Calculated properties

Heusler NbCo2Al (Fm-3m) | WC | density of states within about 0.4 eV of the Fermi energy 0.474 states/eV per atom | spin polarization near EF 26.02 % | maximum spin magnetic moment on a single atom 1.020 Bohr magnetons; vs experimental value: ordered moment 0.67 μB (for Co)
Ba₆Os₂N₆O (R-3, No. 148) | HSE06 (remark: doubtful: the cells may be in different spin or electronic states, so their differences needn't come from the stated change) | maximum spin magnetic moment on a single atom 0.484 Bohr magnetons
Nb₂MoCo (P4/mmm, No. 123), (110) facet, 8.9 Å film | PBEsol | density of states within about 0.2 eV of the Fermi energy 0.842 states/eV per atom | spin polarization near EF 0.78 % | maximum spin magnetic moment on a single atom 0.878 Bohr magnetons
Be₂ZnTe₃ (Cc, No. 9) | HSE06 | calculated Eg^dir 3.109 eV
ordered V₂Al₂.₅Ga₀.₅ (P-1, No. 2) | LDA (remark: doubtful: it includes the strain energy of another functional's geometry) | mixing energy relative to V₂Al₃ and V₂Ga₃ in the C2/m structure -3.813 meV/atom
Ag₂HgO₄ (I4₁/a, No. 88), Zn atom occupying an Ag lattice site (ZnAg), 1 in 8 | r2SCAN+D4 | net μ_spin per cell 1 Bohr magnetons | maximum spin magnetic moment on a single atom 0.203 Bohr magnetons
Ni3Sn2Sb (Cmcm), (100) surface, 5.9 Å film | r2SCAN (remark: doubtful) | density of states within about 0.2 eV of the Fermi energy 0.452 states/eV per atom
Pt₃In (I4/mmm, No. 139), (100) facet, 8.1 Å film | PBEsol | surface energy γ 1.70 J/m²